First-principles data

| Formula | Space group | Case | Functional | Remark | Result | experiment |
|---|---|---|---|---|---|---|
| Ag2TiWS6 | R3, rhombohedral | fixed Ag2HfWS6 cell | PBE | - | mh* (harmonic average over directions) 0.983 m₀ | - |
| InGaAlAs3 | P3m1, trigonal | shear strain of +1.8% between the [0001] and [11-20] directions | HSE06@PBE | - | calculated Eg 0.89 eV | - |
| Ba3ZrSn2O9 | P4/mmm | - | SevenNet-0 (machine-learned potential) | - | bulk elastic modulus 142 GPa | - |
| BiGe2SbSe5 | P3m1, trigonal | - | r2SCAN | - | CBM effective mass 0.17 m₀ | - |
| Mg2In2O5 | P63/mmc | -1% biaxial strain in the (11-20) plane | r2SCAN | - | lattice parameter a 3.431 angstrom; c-axis length 22.42 angstrom; volumetric mass density 5.151 g/cm3; average nearest-neighbour interatomic distance 2.008 angstrom; d_min(In–first shell) 1.990 angstrom; distance from In to its farthest first-shell neighbor 2.250 angstrom | - |
| GeTe | - | atomically thin sheet | PBE | - | ionization potential (IP) 4.23 eV | - |
| TiSiO4 | P-6m2, hexagonal | under uniaxial strain of +0.5% in the [11-20] direction | PBE | - | E_strain 0.109 meV atom⁻¹; σ (uniaxial, tension positive) 0.387 GPa | - |
| TiZrSi2 | Pmc2_1, orthorhombic | - | MACE-MPA-0 (machine-learned potential) | - | average volume per atom 16.4 Å^3/atom | - |
| NiSb2O6 | P-31m, trigonal | fixed NiAs2O6 cell | PBEsol | - | net magnetic moment μ 0.22 μB/atom | - |
| Rh2Co3Cu3Al8 | Pmm2, orthorhombic | shear strain of +2.25% between the [100] and [010] directions | PBEsol | - | density of states within about 0.4 eV of the Fermi energy 0.351 states/eV per atom; DOS spin polarization near EF 3.56 %; maximum local spin moment 0.384 μ_B; E_strain 2.333 meV atom⁻¹; τ 2.705 GPa | - |
| B3 MgO | - | - | B3LYP | - | calculated Eg 5.65 eV | MgO (Fm-3m): band gap 7.7 eV (direct, optical) |
| AgBiO2 | P2_1/m, monoclinic | - | LDA | - | shortest interatomic distance involving Bi 2.170 angstrom | - |
| NbWRh3Co3 | P-4m2 | - | SevenNet-0 (machine-learned potential) | - | Hill shear modulus 49.82 GPa; Young's modulus E in the Hill approximation 138.6 GPa; C11 246.4 GPa; C12 191.9 GPa; C13 186.2 GPa; C33 290.0 GPa | - |
| LiFeH4 | Cmmm | - | PBE | - | softest optical mode frequency at q = 0 (negative if unstable) -558.1 cm^-1 | - |
| SnCSi | Cm, monoclinic | - | r2SCAN | - | calculated Eg 0.00 eV | - |
| Bi2S3 | R-3m, rhombohedral | - | PET-OMat-S+D3(BJ) (machine-learned potential) | - | bulk elastic modulus 36 GPa | Bi2S3 (Pnma): bulk modulus 36.6 GPa (pressure-volume equation of state) |
| Hf2ZrCN2 | C2/m, monoclinic | C2/m ordering | PBEsol | - | density of states within about 0.4 eV of the Fermi energy 0.246 states/eV per atom; total energy with respect to the Imm2-ordered phase 0.365 meV atom⁻¹ | - |
| CaPd2Ge2 | I4/mmm, tetragonal | - | LDA (VWN) | - | density of states within about 0.2 eV of the Fermi energy 0.532 states/eV per atom | - |
| Fe2Ni | I4/mmm, tetragonal | initial symmetry I4/mmm | r2SCAN | - | formation enthalpy -0.05 eV atom⁻¹ | - |
| Ba2MnMoO6 | Fm-3m | +1.5% biaxial strain in the (001) plane | RPBE | - | maximum local spin moment 3.729 μ_B | unstrained Ba2MnMoO6 (cubic rock-salt-ordered double perovskite, Fm-3m): ordered moment 4.04 μB (powder, for Mn, neutron diffraction) |
| rock salt PbTe | Fm-3m, cubic | - | HSE06 | - | calculated direct gap Eg,dir 1.050 eV | smallest direct gap 0.32 eV (rocksalt, 300 K) |
| CsCu2F3 | Cmcm, orthorhombic | - | HSE03 | - | calculated direct gap Eg,dir 2.291 eV | - |
| Ti10CuSn6 | P-31m | +3% shear strain between [1-100] and [11-20] | PBEsol | - | average nearest-neighbour interatomic distance 2.644 angstrom; d_min(Sn–first shell) 2.717 angstrom; distance from Sn to its farthest first-shell neighbor 3.429 angstrom | - |
| MgIr2Al | Fm-3m, cubic | - | r2SCAN | without LO-TO splitting | ω_max(Γ) 370 cm^-1 | - |
| ScGaO3 | R32, rhombohedral | - | PBE | doubtful: it includes the strain energy of another functional's geometry | total energy with respect to the R3c-ordered phase 6.597 meV atom⁻¹ | - |
| β-Si3N4 | - | - | PBE+D3(BJ) | doubtful: it includes the strain energy of another functional's geometry | ΔE (vs. Fd-3m phase) -80.64 meV atom⁻¹ | - |
| AlB3N4 | R3m | at 3 GPa | LAK | - | calculated direct gap Eg,dir 4.978 eV | - |
| Hf4WC5 | R-3m | - | RPBE | doubtful: it includes the strain energy of another functional's geometry | formation enthalpy -0.76 eV atom⁻¹ | - |
| Sr2ZrTiO6 | P4/mcc | +1% biaxial strain in the (001) plane | PBEsol | - | E_strain 2.199 meV atom⁻¹; mean in-plane stress σ∥ (positive = tensile) 2.983 GPa | - |
| NbRuN2 | P-6, hexagonal | - | LDA | doubtful: it includes the strain energy of another functional's geometry | formation enthalpy -0.87 eV atom⁻¹ | - |
| InGaPAs | P3m1, trigonal | under uniaxial strain of -2% in the [0001] direction | GW (G₀W₀@PBE) | - | calculated direct gap Eg,dir 0.591 eV | - |
| MnCoGe | P63/mmc | +2% biaxial strain in the (0001) plane | PET-OMat-S (machine-learned potential) | - | average volume per atom 12.6 Å^3/atom | - |